HSE06 run on TaNCl2 (space group Imm2, #44) finished: calculated E_gap = 1.1 eV
r2SCAN, from the optical spectrum run on Li3CuZn5 (space group P-3m1, #164) finished: Drude plasma frequency = 6.11 eV
r²SCAN run on TiTa4C3 (space group R-3m) finished: volumetric mass density = 12.99 g/cm³, E_coh = 8.22 eV atom⁻¹, DOS at the Fermi level = 0.202 per eV per atom
r2SCAN+rVV10 run on MgZnSe2 (space group P-4m2) finished: volumetric mass density = 4.25 g/cm³, E_coh = 3.35 eV atom⁻¹
PBEsol run on CaAuZn2P2 (space group P63/mmc, #194) finished: mean atomic volume = 19 Å³ per atom
r2SCAN+rVV10 run on Cs3AsO4 (space group Pnma, #62) finished: static k value = 8
r²SCAN run on eta-MgZn2 (space group P63/mmc) finished: mean atomic volume = 16 Å³ per atom [expt.: volume 16.23 Å³/atom (diffraction)]
r²SCAN run on Li4MoB4 (space group P-3m1, #164) finished: net magnetization = 0.0 μB per atom
r²SCAN run on K3TlF4 (space group Fmm2, #42) finished: m*_DOS,e = 2.96 m_e, electron effective mass in the lightest direction = 0.71 m_e, maximum directional electron effective mass = 2.35 m_e, interband spacing to the next-higher band at the electron band edge = 0.73 eV, hole density-of-states effective mass = 2.01 m_e, minimum eigenvalue of the hole effective-mass tensor = 0.57 m_e
HSE06 run on LiAu(OH)2 (space group Pccm, #49) finished: calculated E_gap = 2.0 eV
r²SCAN run on RbK2TbCl6 (space group R3, #146) finished: formation energy = -2.4 eV atom⁻¹
HSE06 run on LaTmO3 (space group Pnma, #62) (remark: 4f levels left out) finished: calculated E_gap = 6.5 eV